First-principles data

* Ga9As8N (P1, No. 1): r²SCAN V/N 21.1 Å³/atom
* LaCu3O2(CO3) (Pcca, No. 54): r²SCAN+rVV10 V/N 13.3 Å³/atom
* Mn2SiO6 (Pbcn, No. 60): HSE V/N 8.5 Å³/atom
* Mg4GeSiO8 (F-43m): r²SCAN V/N 9.7 Å³/atom
* La2FeTe4 (C2, No. 5): r²SCAN+rVV10 V/N 31.6 Å³/atom
* Ge3S5 (P2_1, No. 4): r²SCAN+rVV10 V/N 23.6 Å³/atom
* NiSi2O5 (C2/c, No. 15): r²SCAN+U V/N 12.1 Å³/atom
* Bi4IrO9 (R3, No. 146): r²SCAN V/N 14.0 Å³/atom
* Cu3Ga (I4/mmm, No. 139), non-spin-polarized: r²SCAN V/N 12.1 Å³/atom
* Ta2SbO7 (Cc, No. 9): r²SCAN+rVV10 V/N 12.2 Å³/atom
* Co4Sn5 (Pnma, No. 62): r²SCAN V/N 17.8 Å³/atom
* SrAl3B (P4mm): r²SCAN V/N 19.5 Å³/atom
* AgZrO3 (P2_1, No. 4): r²SCAN V/N 12.6 Å³/atom
* Ag5Au3Si2 (Imma): r²SCAN V/N 18.0 Å³/atom
* LiCuFe3Se4 (P-43m, No. 215): r²SCAN V/N 21.2 Å³/atom
* iron(II) oxide (C2/c, No. 15): r²SCAN+U V/N 10.3 Å³/atom [experiment: FeO (R-3m): volume = 10.07 Å³/atom (8 K, diffraction)]
* Al6WO12 (R-3): HSE V/N 8.8 Å³/atom
* Ni2InRuO6 (R3, No. 146): r²SCAN+U V/N 10.8 Å³/atom
* Ti2MoAs5 (C2/m, No. 12): r²SCAN+rVV10 V/N 17.6 Å³/atom
* Ta14NbRh (Cmmm, No. 65): r²SCAN V/N 17.7 Å³/atom
* Bi3InTe6 (P-3m1, No. 164): r²SCAN+rVV10 V/N 33.2 Å³/atom
* Fe3Ga5O12 (P-3m1, No. 164): r²SCAN V/N 10.4 Å³/atom
* Cr2InAs3 (Pmn2_1, No. 31): r²SCAN+rVV10 V/N 20.2 Å³/atom
* Ti3Mn4Al (Im-3m, No. 229): r²SCAN V/N 13.6 Å³/atom
* Mn4Ta2O9 (P-3c1, No. 165): r²SCAN+U V/N 11.7 Å³/atom
* YNbO3 (P-1, No. 2): r²SCAN V/N 12.8 Å³/atom
* Rh2SbTe6 (R-3, No. 148): r²SCAN V/N 27.0 Å³/atom
* CrNb15O13 (P4/mmm): r²SCAN V/N 12.7 Å³/atom
* CrNb12O12 (Im-3m, No. 229): r²SCAN V/N 12.3 Å³/atom
* Ca2Cu2Te3 (C2/m): r²SCAN V/N 26.8 Å³/atom
* NbInSn (Fddd, No. 70): r²SCAN V/N 23.4 Å³/atom
* Ge2Se3 (C2/m, No. 12), non-spin-polarized: r²SCAN+rVV10 V/N 27.9 Å³/atom